Computed values

[DFT-r2SCAN] In₄As₃ in R3̄m, at 4 GPa: unit cell dimension a = 3.937 Å, length of lattice vector c = 35.85 Å, mass density = 7.083 g/cm³, average nearest-neighbor distance = 2.777 Å, In-site bond distance averaged over the first neighbor shell = 2.788 Å
[rVV10] C₆H₁₄P₄O₄Te₂ in P1̄: unit cell dimension a = 5.925 Å, cell length b = 7.607 Å, length of lattice vector c = 10.07 Å, mass density = 2.146 g/cm³, average nearest-neighbor distance = 1.370 Å, distance from tellurium to the closest atom in its first coordination shell = 2.050 Å
[DFT-r2SCAN] V₃B₄ in Immm: unit cell dimension a = 2.970 Å, cell length b = 3.029 Å, length of lattice vector c = 13.16 Å, mass density = 5.500 g/cm³, average nearest-neighbor distance = 1.952 Å, distance from vanadium to the closest atom in its first coordination shell = 2.207 Å [experimental value: a = 2.982, b = 3.06, c = 13.225 Å (295 K, diffraction, on the paper's own axes), density 5.5 g/cm³ (given as specific gravity)]
[DFT-r2SCAN] NbW₂Mo₈ in C2/m, biaxially strained by -0.8% in the (010) plane: unit cell dimension a = 9.930 Å, cell length b = 3.182 Å, length of lattice vector c = 11.33 Å, mass density = 11.81 g/cm³, average nearest-neighbor distance = 2.717 Å, distance from niobium to the closest atom in its first coordination shell = 2.748 Å
[DFT-r2SCAN] GaAlN2 in Cm, -1.6% biaxial strain in the (001) plane: unit cell dimension a = 11.37 Å, cell length b = 3.095 Å, length of lattice vector c = 7.532 Å, mass density = 4.848 g/cm³, average nearest-neighbor distance = 1.891 Å, distance from aluminum to the closest atom in its first coordination shell = 1.872 Å
[DFT-r2SCAN] Ti₃NbC₂N₂ in R3m, ε_[112̄0] = -4.5%, uniaxial: unit cell dimension a = 3.047 Å, length of lattice vector c = 30.36 Å, mass density = 6.060 g/cm³, average nearest-neighbor distance = 2.112 Å, distance from niobium to the closest atom in its first coordination shell = 2.167 Å, longest Nb bond length in the first coordination shell = 2.242 Å
[DFT-HSE06] Fr₂HfH₆ in P3̄m1: unit cell dimension a = 6.546 Å, length of lattice vector c = 5.134 Å, mass density = 5.496 g/cm³, average nearest-neighbor distance = 2.258 Å
[DFT-PBEsol] Co₄Ga₃Ge in P4/mmm, at 10 GPa: unit cell dimension a = 2.798 Å, length of lattice vector c = 11.29 Å, mass density = 9.721 g/cm³, average nearest-neighbor distance = 2.418 Å, Ga-site bond distance averaged over the first neighbor shell = 2.561 Å
[DFT-r2SCAN] Ga₃BP₄ in I4̄2m, at 6 GPa: unit cell dimension a = 5.135 Å, length of lattice vector c = 20.44 Å, mass density = 4.237 g/cm³, average nearest-neighbor distance = 2.110 Å, distance from phosphorus to the closest atom in its first coordination shell = 1.986 Å, longest P bond length in the first coordination shell = 2.005 Å
[DFT-HSE06] CdHg₂ZnS₄ in Fmm2: unit cell dimension a = 8.204 Å, cell length b = 8.199 Å, length of lattice vector c = 11.54 Å, mass density = 6.053 g/cm³, average nearest-neighbor distance = 2.436 Å
[DFT-r2SCAN] CuSn₂Sb₃ in Cc, at 1 GPa: unit cell dimension a = 7.717 Å, cell length b = 13.34 Å, length of lattice vector c = 7.708 Å, mass density = 5.923 g/cm³, average nearest-neighbor distance = 2.620 Å, distance from antimony to the closest atom in its first coordination shell = 2.511 Å
[HSE06+D3] C6H10Cl4N4Pt in P-1, at 1.5 GPa: unit cell dimension a = 6.897 Å, cell length b = 6.872 Å, length of lattice vector c = 7.114 Å, mass density = 2.713 g/cm³, average nearest-neighbor distance = 1.271 Å, distance from platinum to the closest atom in its first coordination shell = 2.291 Å [experimental value: C6H10Cl4N4Pt (P-1): a = 7.022 Å (293 K, powder X-ray diffraction, on the paper's own axes)]
[rVV10] PdSe₂ in P2₁/c, biaxially strained by -3% in the (010) plane: unit cell dimension a = 4.127 Å, cell length b = 6.002 Å, length of lattice vector c = 5.861 Å, mass density = 6.719 g/cm³, average nearest-neighbor distance = 2.463 Å, distance from palladium to the closest atom in its first coordination shell = 2.486 Å [experimental value: unstrained PdSe2 (distorted pyrite-type orthorhombic, Pbca): density 6.77 g/cm³]
[DFT-PBEsol] Co₄FePtNi₁₂ in P1̄: unit cell dimension a = 4.300 Å, cell length b = 6.551 Å, length of lattice vector c = 7.421 Å, mass density = 10.22 g/cm³, average nearest-neighbor distance = 2.430 Å, distance from nickel to the closest atom in its first coordination shell = 2.414 Å
[DFT-r2SCAN] TiNiCu₄Al₂ in Pmmm, biaxially strained by +2% in the (010) plane: unit cell dimension a = 3.533 Å, cell length b = 5.229 Å, length of lattice vector c = 5.614 Å, mass density = 6.640 g/cm³, average nearest-neighbor distance = 2.572 Å, distance from copper to the closest atom in its first coordination shell = 2.541 Å
[DFT-r2SCAN] ZrIrGa5 in P4/mmm, +1% biaxial strain in the (001) plane: unit cell dimension a = 4.264 Å, length of lattice vector c = 6.630 Å, mass density = 8.707 g/cm³, average nearest-neighbor distance = 2.633 Å, distance from iridium to the closest atom in its first coordination shell = 2.529 Å, longest Ir bond length in the first coordination shell = 2.529 Å
[DFT-r2SCAN] Ba4Zn2PNAs2 in Pm, -0.5% biaxial strain in the (001) plane: unit cell dimension a = 7.309 Å, cell length b = 4.272 Å, length of lattice vector c = 9.602 Å, mass density = 5.059 g/cm³, average nearest-neighbor distance = 2.498 Å, distance from nitrogen to the closest atom in its first coordination shell = 1.918 Å
[DFT-r2SCAN] UCdO4 in R-3m, +3% biaxial strain in the (0001) plane: unit cell dimension a = 3.967 Å, length of lattice vector c = 16.97 Å, mass density = 8.928 g/cm³, average nearest-neighbor distance = 2.142 Å, distance from uranium to the closest atom in its first coordination shell = 1.947 Å, longest U bond length in the first coordination shell = 2.342 Å [experimental value: unstrained UCdO4 (α, R-3m): a = 3.864, c = 17.46 Å (powder diffraction)]
[DFT-r2SCAN] CuGe2As3 in Cc, at 1 GPa: unit cell dimension a = 6.815 Å, cell length b = 11.84 Å, length of lattice vector c = 6.832 Å, mass density = 5.534 g/cm³, average nearest-neighbor distance = 2.362 Å, distance from copper to the closest atom in its first coordination shell = 2.329 Å
[DFT-r2SCAN] Mg₄Sc₆HfZr in I4/mmm, biaxially strained by +2% in the (001) plane: unit cell dimension a = 4.704 Å, length of lattice vector c = 25.82 Å, mass density = 3.701 g/cm³, average nearest-neighbor distance = 3.170 Å, distance from magnesium to the closest atom in its first coordination shell = 3.176 Å, longest Mg bond length in the first coordination shell = 3.326 Å
[DFT-PBEsol] KAuS₂O₈ in P1̄: unit cell dimension a = 4.251 Å, cell length b = 5.048 Å, length of lattice vector c = 8.770 Å, mass density = 4.121 g/cm³, average nearest-neighbor distance = 1.639 Å
[DFT-r2SCAN] Ta3Pt in Cmmm, at 8 GPa: unit cell dimension a = 3.552 Å, cell length b = 4.323 Å, length of lattice vector c = 8.677 Å, mass density = 18.39 g/cm³, average nearest-neighbor distance = 2.744 Å, average nearest-neighbor distance at the 14-coordinate Pt site = 2.941 Å
[r2SCAN+rVV10] MoVTe4 in P-3m1, +2% biaxial strain in the (0001) plane: unit cell dimension a = 3.649 Å, length of lattice vector c = 27.74 Å, mass density = 6.826 g/cm³, average nearest-neighbor distance = 2.732 Å, distance from molybdenum to the closest atom in its first coordination shell = 2.745 Å, longest Mo bond length in the first coordination shell = 2.745 Å
[DFT-r2SCAN] Sr2Ag2PSb in P-6m2, at 2 GPa: unit cell dimension a = 4.580 Å, length of lattice vector c = 8.293 Å, mass density = 5.994 g/cm³, average nearest-neighbor distance = 2.862 Å, distance from phosphorus to the closest atom in its first coordination shell = 2.644 Å, longest P bond length in the first coordination shell = 2.644 Å